{"formula": "LiSbTe2", "sg": "P-3m1", "case": "-3% uniaxial strain along [0001]", "xc": "r2SCAN", "volume [Å³/atom]": 28.2}
{"formula": "D03 GaFe3", "xc": "PBEsol", "volume [Å³/atom]": 11.6, "expt.": "GaFe3 (Pm-3m): volume 12.67 Å³/atom (diffraction)"}
{"formula": "Zr2N2S", "sg": "P-3m1, No. 164", "case": "+2.4% biaxial strain in the (11-20) plane", "xc": "PBE", "volume [Å³/atom]": 15.2, "expt.": "unstrained Zr2N2S (P-3m1): volume 14.43 Å³/atom (diffraction)"}
{"formula": "ordered AlSb0.8As0.2", "sg": "I-4, No. 82", "xc": "r2SCAN", "volume [Å³/atom]": 28.0}